Calculated properties

Compound & Space group & System & Functional & Result & measured \\
\hline
Li$_{4}$CoFeS$_{4}$ & No. 1 & - & r²SCAN & formation energy per atom -1.0 eV/atom & - \\
ordered Ba$_{0.5}$Sr$_{1.5}$TiTcO$_{6}$ & No. 123 & (110) facet & r²SCAN & surface energy σ 1.3 J/m2 & - \\
MgZrTe$_{3}$ & No. 148 & - & r2SCAN+rVV10 & net magnetic moment μ 0.0 μB per atom & - \\
PNO$_{5}$ & No. 4 & - & r2SCAN+rVV10 & net magnetic moment μ 0.0 μB per atom & - \\
InSn$_{3}$Sb & No. 166 & - & r2SCAN+rVV10 & G 24 GPa; tensile modulus 60 GPa & - \\
Sc$_{2}$SnTe$_{5}$ & No. 12 & - & r2SCAN+rVV10 & density ρ 5.62 g/cc; decomposition energy (negative if stable) 79 meV/atom; cohesive energy E$_{c}$ 3.95 eV/atom; total DOS at the Fermi energy 0.20 per eV per atom & - \\
Rb$_{2}$CuVO$_{4}$ & No. 216 & - & r²SCAN & net magnetic moment μ 0.0 μB per atom & - \\
VPd$_{5}$ & No. 141 & - & r²SCAN & G 68 GPa; tensile modulus 181 GPa & - \\
LiScTe2 & R-3m & - & r²SCAN & density ρ 4.86 g/cc; decomposition energy (negative if stable) 16 meV/atom; cohesive energy E$_{c}$ 3.92 eV/atom & - \\
Y$_{2}$Cr$_{3}$Sn$_{5}$ & No. 72 & - & r²SCAN & net magnetic moment μ 0.0 μB per atom & - \\
SrMg2H6 & P4/mmm & - & r²SCAN & average volume per atom 13 Å³/atom & - \\
Cr5S8 & C2/m & - & r²SCAN & bulk modulus B 70 GPa & - \\
SrCoMoN$_{3}$ & No. 9 & - & r2SCAN+rVV10 & average volume per atom 15 Å³/atom & - \\
MnGa & No. 51 & (001) facet & r²SCAN & E$_{vac}$ − E$_{F}$ 4.8 eV & - \\
ordered HfTe$_{0.5}$Se$_{0.5}$ & No. 187 & - & r²SCAN & formation energy per atom -1.0 eV/atom & - \\
SO2 & Aea2 & - & diffusion Monte Carlo on cohesion (with LDA's fixed nodes, against r2SCAN+rVV10) & cohesive energy correction ΔE$_{coh}$ from diffusion quantum Monte Carlo -0.22 eV/atom & - \\
tulameenite (FePt$_{2}$Cu) & - & - & r²SCAN & energy released in the reaction with solid sulfur 0.78 eV per S atom; relative mass increase Δm/m$_{0}$ for the first S uptake step 25.2 % & - \\
Sr$_{2}$Mg$_{12}$Sn$_{7}$ & No. 139 & - & r²SCAN & computed band-gap energy 0.0 eV & - \\
Re9Os9B2 & P-6m2 & - & r²SCAN & formation energy per atom -0.1 eV/atom & - \\
Na2Cd12S15 & P1 & - & r2SCAN+rVV10 & average volume per atom 24 Å³/atom & - \\
Cs$_{3}$AgO & No. 194 & - & r²SCAN & formation energy per atom -0.7 eV/atom & - \\
Zn$_{3}$O$_{2}$(CO$_{3}$) & No. 31 & - & r2SCAN+rVV10 & formation energy per atom -1.5 eV/atom & - \\
Nb$_{2}$VO$_{4}$ & No. 60 & - & r2SCAN+U & highest magnetic moment on any atom 2.22 Bohr magnetons; net magnetization 0.00 T; lowest energy among non-FM spin configurations, referenced to FM -80.4 meV per magnetic atom & - \\
Mg$_{3}$MoN$_{4}$ & No. 1 & - & r²SCAN & computed minimum vertical gap between the valence and conduction bands 1.83 eV & - \\
Cu$_{2}$RuTe$_{3}$ & No. 31 & no spin & r2SCAN+rVV10 & formation energy per atom -0.2 eV/atom & - \\
Zn$_{2}$WO$_{5}$ & No. 2 & - & r2SCAN+rVV10 & formation energy per atom -2.0 eV/atom & - \\
HBO$_{2}$ & No. 19 & - & the RPA on the volume (on r2SCAN's orbitals) & V$_{0}$ (RPA) 7.01 Å³/atom & HBO2 (P21/c): volume = 8.87 Å³/atom (diffraction) \\
Ca$_{2}$ZrO$_{4}$ & No. 14 & - & r²SCAN & formation energy per atom -3.4 eV/atom & - \\
Ba$_{2}$GeO$_{3}$ & No. 14 & - & r²SCAN & average volume per atom 19 Å³/atom & - \\
TiTa2AgZnSn2Ge & Pm & - & r²SCAN & average volume per atom 19 Å³/atom & - \\
SrCaMoTe$_{4}$ & No. 62 & - & r²SCAN & net magnetic moment μ 0.0 μB per atom & - \\
CuZnV$_{2}$O$_{6}$ & No. 2 & - & r2SCAN+U & average volume per atom 11 Å³/atom & - \\